Simulation summary

When TaNbO5 (P21/m) is calculated with HSE06, the computed band gap is 3.5 eV.

When Li3Cr3NiO8 (R-3m) is calculated with r2SCAN, the maximum spin magnetic moment on a single atom is 2.840 μB.

We ran GW (G0W0@PBE) on 1T-HfS2 (under biaxial strain of -1% in the (0001) plane) and found that its computed band gap is 1.7 eV. Experimentally, unstrained HfS2 (P-3m1) has a band gap of 1.96 eV (indirect).

We ran PBEsol on NbTi3O8 (P2/m) (-1% biaxial strain in the (010) plane) (remark: doubtful) and found that its electronic density of states near the Fermi level (within about 0.4 eV) is 0.337 states/eV per atom.

We ran r2SCAN on c-Na3PSe4 and found that its formation energy per atom is -0.9 eV per atom.

When PtNiSi2 (Pmn21) is calculated with MACE-MPA-0 (machine-learned potential), the cell volume per atom is 14 Å3/atom.

We ran PBEsol on Bi2Ga2AlN5 (I-4m2) and found that its volumetric mass density is 7.589 g/cc, its mean nearest-neighbour (NN) spacing is 2.036 Å, its a-axis length is 3.370 Å, its unit-cell parameter c is 25.22 Å and its average distance from the Bi site to its 4 nearest neighbors is 2.356 Å.

When Sn3S2Se4 (C2/m) (+1.5% biaxial strain in the (100) plane) is calculated with PBE0@PBE, the computed smallest valence-to-conduction band gap at the same k-point is 1.903 eV.

When orthorhombic TaNi3 is calculated with PBE, the a-axis length is 4.251 Å, the b lattice parameter is 5.115 Å, the unit-cell parameter c is 4.551 Å, the volumetric mass density is 11.98 g/cc, the mean nearest-neighbour (NN) spacing is 2.536 Å and the distance from nickel to the closest atom in its first coordination shell is 2.528 Å. When it is measured, a = 4.24, b = 5.1, c = 4.52 Å (diffraction, on the paper's own axes).

We ran GFN1-xTB (tight binding) on InGa2As3 (C2221) and found that its energy relative to the I-4m2 ordering is -18.27 meV atom⁻¹.

We ran SevenNet-0 (machine-learned potential) on cubic perovskite PbZrO3 (Pmmm initial structure) and found that its cell volume per atom is 15 Å3/atom. Experiment gives PbZrO3 (Pbam) a volume of 14.25 Å³/atom (300 K, diffraction).

We ran LDA on TiSi (P4/nmm) and found that its electronic density of states near the Fermi level (within about 0.2 eV) is 1.087 states/eV per atom.